AlGa4As5(100) surface in I-4, #82, 4.5 Å thick
functional: PET-MAD-S 1.6+D3(BJ) (machine-learned potential)
E_surf: 1.21 J/m2

InBGaAl2P5 in R3m, #160
functional: HSE06
remark: doubtful: it includes the strain energy of another functional's geometry
E_mix (ref. In2GaAl2P5 and B2GaAl2P5, both R3m): 64.72 meV atom⁻¹

WGeSi(001) surface in C2/m, #12, 12.1 Å thick
functional: PET-OMAD-S (machine-learned potential)
E_surf: 1.57 J/m2

WSeTe, neutral Se vacancy in a sheet, periodic cell with 36 atoms
functional: r²SCAN
VBM depth below vacuum: 4.93 eV

CaBe2Ge2 in P4/nmm, (100) surface, 5.9 Å film
functional: WC
remark: doubtful
DOS within ~0.2 eV of EF: 0.460 states/eV per atom

Fe2BaP2(100) surface in I4/mmm, #139, 7.6 Å thick
functional: PET-OMat-S (machine-learned potential)
E_surf: 1.29 J/m2

GaAl3As3Bi in R3m, (11-20) surface, 4.1 Å film
functional: PBEsol
calculated minimum direct energy gap: 1.714 eV

Mo2S2SeTe in P3m1, #156, substitutional P on the Te site, on 1 of 4 sublattice sites
functional: PBE+D3(BJ)
remark: doubtful
cell spin magnetic moment: 0.001 μ_B
highest spin magnetic moment among all atomic sites: 0.000 μ_B

SrCaN in P2/m, (110) surface, 9.5 Å film
functional: PBEsol
E_surf: 0.59 J/m2

GeBi2Se2Te2 in R3m, sheet, 1 layer
functional: vdW-DF-C09
remark: doubtful
VBM depth below vacuum: 5.37 eV

Li4H8O4BrCl3 in Pm, #6
functional: HSE06@PBE
calculated band gap: 6.51 eV

Al5P2As3 in Cm, #8
functional: PBEsol
unit-cell parameter a: 13.13 Å
unit-cell parameter b: 3.961 Å
unit-cell parameter c: 9.697 Å
ρ: 3.191 g/cc
⟨dNN⟩: 2.399 Å
∠(a, c) of the conventional cell: 119.5 °

HgMgI4 in P2_1/m, #11
functional: LDA
remark: doubtful
hole effective mass (harmonic mean over directions): 1.152 m_0

Al4As3P in P-43m, #215
functional: PBE
hole effective mass (harmonic mean over directions): 0.254 m_0
modulus of rigidity (Hill average): 41.58 GPa
VRH-averaged elastic modulus E: 104.4 GPa
ω_max(Γ) of the simulation cell: 384.8 cm^-1
E_mix (ref. AlAs and AlP, both F-43m): 5.914 meV atom⁻¹
polycrystalline Poisson's ratio ν (Hill average): 0.255

Al2NiCu in P4/mmm, #123
functional: PBE
DOS within ~0.4 eV of EF: 0.248 states/eV per atom
E_mix (ref. NiAl and CuAl, both Pm-3m): -33.38 meV atom⁻¹

LaAlGe in I41md, (110) surface, 4.5 Å film
functional: SevenNet-0 (machine-learned potential)
E_surf: 0.78 J/m2

La2Zr2O7 in Fd-3m
functional: r²SCAN
unit-cell parameter a: 10.81 Å
ρ: 6.015 g/cc
⟨dNN⟩: 2.170 Å
La–neighbour distance averaged over the 8 closest atoms: 2.564 Å
experiment: a = 10.808 Å (diffraction), density = 6 g/cm³ (pyrochlore, theoretical density from XRD lattice parameter, X-ray diffraction)

NiCoSi4(11-20) surface in R-3m, #166, 7.5 Å thick
functional: r²SCAN
DOS within ~0.2 eV of EF: 0.352 states/eV per atom

anatase-type zirconium(IV) oxide(110) surface, 5.6 Å thick
functional: LDA
VBM depth below vacuum: 6.93 eV

HfO2 in P-3m1
functional: SevenNet-l3i5+D3(BJ) (machine-learned potential)
cell volume per atom: 13.8 Å³/atom
experiment: HfO2 (P21/c): volume = 11.53 Å³/atom (diffraction)

FeLa2ScO6 in R-3, #148
functional: MACE-MPA-0 (machine-learned potential)
remark: not the ground state
ω_max(Γ) of the simulation cell: 595.5 cm^-1

In5AlP3As3 in Cm, #8
functional: PET-OMAD-S (machine-learned potential)
modulus of rigidity (Hill average): 28.57 GPa
VRH-averaged elastic modulus E: 74.16 GPa
ω_max(Γ) of the simulation cell: 390.1 cm^-1
E_mix (ref. Al2PAs and In2PAs, both Cm): 4.120 meV atom⁻¹

Hf3ZrN4 in P4/mmm
functional: LDA
DOS within ~0.4 eV of EF: 0.313 states/eV per atom

TiP2S6 in Fdd2, neutral S vacancy (site 2 of 3), 36-atom cell
functional: r²SCAN
greatest distance moved by any host atom: 0.344 Å

rhombohedral K2Sn2O3 in R-3m
functional: WC
remark: doubtful: it includes the strain energy of another functional's geometry
E_form: -1.44 eV atom⁻¹

Ta4C3 in R3m, #160, substitutional Cl on the C site (site 1 of 3), on 1 of 12 sublattice sites
functional: LDA
remark: doubtful: it includes the strain energy of another functional's geometry
substitution energy: 3.66 eV

CuAg in P4/nmm, #129, substitutional Cd on the Cu site, 12.5% Cd doping
functional: r²SCAN
remark: doubtful: the k-mesh, or the interpolation on it, may be too coarse
DOS within ~0.4 eV of EF: 0.259 states/eV per atom

GaAlAs2 in P3m1, Ti substituting for Ga (site 3 of 3), 1 in 9
functional: PBE
remark: doubtful
cell spin magnetic moment: 0.999 μ_B

SnIn3Au2(10-11) surface in R-3m, #166, 8.0 Å thick
functional: vdW-DF-C09
calculated band gap: 0.00 eV

GaAl2In5Te8 in C2, #5
functional: PET-OMat-S (machine-learned potential)
Debye temperature from elastic constants: 152.7 K

InScN2(110) surface in P4/mmm, #123, 11.5 Å thick
functional: HSE06
remark: doubtful: the step to a band edge, which was taken from another method's bands, may not hold here
CBM depth below vacuum: 3.52 eV

PTaC2(11-20) surface in R3m, #160, 15.2 Å thick
functional: PBEsol
film thickness (nucleus to nucleus): 13.81 Å